Formula  Symmetry  Theory  Result  experiment
SnLi₄S₃  R3̄m  DFT-r2SCAN  V/N 18.0 Å³/atom  -
CrNa₄Se₂Br₃  R3̄m  DFT-r2SCAN  V/N 23.4 Å³/atom  -
Na₃BF₄I₂  Cmc2₁  DFT-PBE  V/N 31.2 Å³/atom  -
NaInTe2  I4/mcm  DFT-r2SCAN  formation energy -0.75 eV atom⁻¹  -
Sc3Ni4Al2Si2  Immm  DFT-PBE  bulk modulus B 124 GPa  -
VBa₂O₄  I4/mmm  r2SCAN+U+rVV10  largest local moment 0.77 μB; μ0M 0.00 T; energy of the lowest non-ferromagnetic order relative to the ferromagnetic state -54 meV per magnetic atom  -
Rb₃N₂Br₉  P4/mmm  DFT-HSE06  calculated min. direct gap 2.59 eV  -
Ti₂CsCl₇  P2₁/m  DFT-r2SCAN  V/N 27.7 Å³/atom  Ti2CsCl7 (P2/c): volume = 26.16 Å³/atom (diffraction)